We ran vdW-DF on Y₂ZnSiN₄ in I4̄2m and found that its mean atomic volume is 14.9 Å³ per atom.

We ran rev-vdW-DF2 on magnesium metagermanate (MgGeO₃) in P2₁/m (P = 4 GPa) and found that its mean atomic volume is 11.5 Å³ per atom. In the lab, MgGeO3 (C2/c) at ambient pressure shows a volume of 10.88 Å³/atom (293 K, diffraction).

We ran OFR2 on L12 Ir₃Ta in Pm3̄m and found that its mean atomic volume is 14.7 Å³ per atom. Measurements on it find a volume of 14.70 Å³/atom (diffraction).

When Pt₅Rh in P4/mmm ((001)-plane biaxial strain: +3%) is calculated with DFT-PBEsol, the mean atomic volume is 15.1 Å³ per atom.